First-principles data

DFT (LDA) gives tetragonal CdCoO2 [P4/mmm, #123] a magnetization M of 0.75 Bohr magnetons per atom.
DFT (r2SCAN) predicts that trigonal Eu2SiN2O2 [P-3m1, #164] (at 2 GPa) has a magnetization M of 1.71 Bohr magnetons per atom.
optB88-vdW gives FePd3Ni4 [I4/mmm] a magnetization M of 0.78 Bohr magnetons per atom.
Experiment gives unstrained BaFeO3 (cubic perovskite, Pm-3m) a saturation moment per atom of 0.7 μB (powder, in a saturating field, magnetisation). hybrid DFT (HSE06) gives cubic perovskite BaFeO3 (-1.2% uniaxial strain along [111]) a magnetization M of 0.80 Bohr magnetons per atom.